First-principles data

GeSi13 in R3m, rhombohedral by GFN1-xTB (tight binding) => calculated smallest direct gap 1.058 eV
CO4Sn in P2_1, monoclinic by HSE06@PBE => calculated smallest direct gap 3.733 eV
ordered Cd0.75Zn0.25Te0.5Se0.5 in Pm, monoclinic by WC => calculated smallest direct gap 0.311 eV
α-aluminum phosphate, +3.6% [1-100]/[11-20] shear strain by HSE06@PBE => calculated smallest direct gap 7.534 eV
B6Sb in R-3m, rhombohedral by LDA => calculated smallest direct gap 2.307 eV
Li6MoO8Si in Pm, monoclinic, under biaxial strain of +3% in the (001) plane, other dimensions fixed by PBE0@PBE => calculated smallest direct gap 5.457 eV
tetragonal lead titanate in P4mm, tetragonal by B3PW91 => calculated smallest direct gap 3.802 eV
ordered In0.25Sc0.25Al0.5N in P3m1, trigonal by rVV10 => calculated smallest direct gap 1.508 eV
platinum diarsenide in Pa-3, cubic by r²SCAN => calculated smallest direct gap 1.111 eV
Zn3Sc2O6 in R3m, on the lattice of Zn3In2O6 by r²SCAN => calculated smallest direct gap 2.402 eV
niobium oxide arsenate in P4/nmm, tetragonal, [110] axis strained by +2%, remaining dimensions unchanged by PBE => calculated smallest direct gap 3.013 eV
HfZrO4 in P21/m, -0.5% biaxial strain in the (010) plane by HSE06@PBE => calculated smallest direct gap 6.306 eV
BaSeTe in Fmmm, orthorhombic, under biaxial strain of +1% in the (010) plane, other dimensions fixed by HSE06@PBE => calculated smallest direct gap 1.797 eV
AlIn2Sb3 in P3m1, trigonal by PBE => calculated smallest direct gap 0.147 eV
Li2TaNbO6 in P4/m, at 20 GPa by PW91 => calculated smallest direct gap 2.236 eV
A-type yttrium oxide in P-3m1, trigonal, +4.5% [11-20]/[0001] shear strain by PBEsol => calculated smallest direct gap 4.449 eV [experimental value: unstrained Y2O3 (Ia-3): band gap = 5.6 eV (approximate)]
SSeW in P3m1, trigonal, biaxially strained by +0.8% in the (0001) plane by HSE06@PBE => calculated smallest direct gap 1.650 eV [experimental value: SSeW (alloy, P63/mmc): optical gap = 1.77 eV (1 layer, micro-photoluminescence peak)]
Ge2O3 in P2_1/c, monoclinic by HSE06@PBE => calculated smallest direct gap 2.900 eV
Ge2O6Sn in C222, orthorhombic, using the SnSi2O6 cell parameters by PBE => calculated smallest direct gap 2.828 eV
O6Pb2SnTi in P4mm, tetragonal by HSEsol => calculated smallest direct gap 3.189 eV
tantalum pentoxide in Cmmm, orthorhombic, under biaxial strain of +1% in the (100) plane, other dimensions fixed by HSE06@PBE => calculated smallest direct gap 4.513 eV [experimental value: unstrained Ta2O5 (Amm2): band gap = 4.0 eV (powder, diffuse reflectance)]
AlN3ScY in P3m1, trigonal by HSEsol => calculated smallest direct gap 2.605 eV
HfO6SnSr2 in P4/mmm, tetragonal by r2SCAN+rVV10 => calculated smallest direct gap 3.829 eV
Br5CdClCs2Sn in Amm2, orthorhombic, at 2 GPa by HSE06@PBE => calculated smallest direct gap 1.846 eV